First-principles data

LaPd3N2I2 (Cc) by PBEsol => electronic density of states near the Fermi level (within about 0.4 eV) 0.363 states/eV per atom
NbWO4 (Cmmm) by LAK (remark: doubtful: it includes the strain energy of another functional's geometry) => formation energy from the elements -2.33 eV per atom
Cs3NbAl2Si3 (P-62m) by optB88-vdW => electronic density of states near the Fermi level (within about 0.2 eV) 0.829 states/eV per atom
Sn2SSe (Pmm2), -1.5% uniaxial strain along [010], other dimensions held by PBEsol (remark: without LO-TO splitting) => maximum zone-center phonon frequency (no LO-TO splitting) 108 cm-1
NiPd (P-6m2) by PET-OMat-S (machine-learned potential) => wavenumber of the lowest-lying optical phonon at the Brillouin zone centre (negative if imaginary) 112.7 cm-1
InGa3Al2P6 (R3), +1% uniaxial strain along [1-100] by PBEsol => unit-cell parameter a 6.783 angstrom, unit-cell parameter c 19.22 angstrom, calculated density 3.693 g cm⁻³, ⟨d_NN⟩ 2.373 angstrom, min. Ga–1NN distance 2.365 angstrom, longest Ga–X distance (X = first-shell neighbor) 2.399 angstrom
hcp Hf, +2% uniaxial strain along [11-20] by PBE => electronic density of states near the Fermi level (within about 0.2 eV) 0.800 states/eV per atom, average Fermi velocity 3.986 10⁵ m/s, strain energy 3.707 meV per atom, longitudinal stress in uniaxial tension (+) or compression (−) 2.651 GPa
CsCl-type LaZn (Pm-3m) by PBE => Debye temperature from elastic constants 222.4 K
RbCsCuBr4 (I-4m2) by PET-OMat-S (machine-learned potential) => wavenumber of the lowest-lying optical phonon at the Brillouin zone centre (negative if imaginary) -33.75 cm-1
β-SiC by GFN1-xTB (tight binding) => ΔE relative to P3m1 -456.4 meV per atom
Sn3Ge3Si4 (Imm2), +1.5% uniaxial strain along [010], other dimensions held by SevenNet-0 (machine-learned potential) => strain energy 1.461 meV per atom, longitudinal stress in uniaxial tension (+) or compression (−) 1.205 GPa
W3MoS6Se2 (P3m1), +1.5% uniaxial strain along [11-20] by GFN1-xTB (tight binding) => cell volume per atom 17.7 Å3/atom
CsGeBr2I (Amm2) by r2SCAN => harmonic mean of the directional hole effective masses 0.127 m_e
TaP (P-6m2), -1.5% biaxial strain in the (11-20) plane by r2SCAN+rVV10 => electronic density of states near the Fermi level (within about 0.2 eV) 0.142 states/eV per atom
Co3NiSi8 (R-3m), +0.5% uniaxial strain along [11-20] by LDA => calculated electronic band gap 0.00 eV
Sc2TeSe (P3m1), -0.75% uniaxial strain along [1-100] by r2SCAN => electronic density of states near the Fermi level (within about 0.4 eV) 0.544 states/eV per atom
GaAl3N4 (P-43m), +5.4% shear strain between [001] and [110] by PBEsol0 => calculated minimum direct band gap 4.999 eV [experiment: Al0.75Ga0.25N (alloy, wurtzite, P63mc): band gap = 5.25 eV (film, 300 K, deep-UV photoluminescence)]
RuP2 (Pnnm), on the lattice of RuAs2 by r2SCAN+rVV10 => bulk modulus B 95 GPa
double perovskite Ba2CaTeO6 by PBEsol => calculated electronic band gap 3.26 eV
MgLaHg2 (Fm-3m) by PBE => unit-cell parameter a 7.445 angstrom, calculated density 9.084 g cm⁻³, ⟨d_NN⟩ 3.224 angstrom, min. La–1NN distance 3.224 angstrom, longest La–X distance (X = first-shell neighbor) 3.224 angstrom
GeSn2N4 (P2_1/m), +5.4% shear strain between [100] and [010] by AM05 => electron effective mass m* 0.14 m_e
LiCuCl2 (P4/mmm) by PBEsol => calculated minimum direct band gap 1.490 eV
Y4MnFe3Si4 (P-4m2) by PBEsol => electronic density of states near the Fermi level (within about 0.4 eV) 0.962 states/eV per atom, spin polarization P close to the Fermi level -18.66 %, maximum atom-resolved spin moment 2.000 μ_B
TaVC2 (P4/mmm), on the lattice of TaNbC2 by r2SCAN => elastic modulus C13 102.8 GPa, elastic modulus C33 424.4 GPa, elastic modulus C44 170.3 GPa
B2 TiNi (Pm-3m), at 7.5 GPa by PBE => electronic density of states near the Fermi level (within about 0.2 eV) 1.351 states/eV per atom, average Fermi velocity 3.485 10⁵ m/s, H − H(P-6m2) -266.6 meV per atom
TiSi2O6 (C2), +1.6% biaxial strain in the (001) plane by PBEsol => cell volume per atom 15.2 Å3/atom
CrFe4 (C2/m) by MEAM (force field) => G_VRH 85.50 GPa, E_Hill 221.3 GPa
CsSnCl2Br perovskite (P4/mmm), +1% biaxial strain in the (001) plane by HSE06@PBE => calculated electronic band gap 1.22 eV [experiment: unstrained CsSnCl2Br (alloy, Pm-3m): band gap = 2.42 eV (diffuse reflectance)]
PbTiCSn (P3m1), at 2 GPa by rev-vdW-DF2 => unit-cell parameter a 3.398 angstrom, unit-cell parameter c 24.96 angstrom, calculated density 7.699 g cm⁻³, ⟨d_NN⟩ 2.344 angstrom, min. Pb–1NN distance 2.827 angstrom, longest Pb–X distance (X = first-shell neighbor) 3.577 angstrom
Ta2NbMoC4 (Cm), +0.8% biaxial strain in the (001) plane by optB88-vdW => electronic density of states near the Fermi level (within about 0.2 eV) 0.310 states/eV per atom
ScIn3O6 (Cm) by MACE-MPA-0 (machine-learned potential) => bulk modulus B 132 GPa
HgMg3S2Se2 (P3m1), -3% biaxial strain in the (11-20) plane by r2SCAN => unit-cell parameter a 4.099 angstrom, unit-cell parameter c 13.09 angstrom, calculated density 4.188 g cm⁻³, ⟨d_NN⟩ 2.476 angstrom, min. Hg–1NN distance 2.546 angstrom, longest Hg–X distance (X = first-shell neighbor) 2.649 angstrom